Simulation summary

GGA-PBE gives the (112̄0) surface of Sn₂CGe (P3m1) (7.9 Å film) a surface energy σ of 0.35 J m-2.
SCAN gives the (001) surface of TiO2 (Pnma) (9.0 Å film) a theoretical E_g^dir of 3.136 eV. As measured, bulk TiO2 (anatase, I41/amd) has a smallest direct gap of 3.98 eV (experiment quoted from earlier work).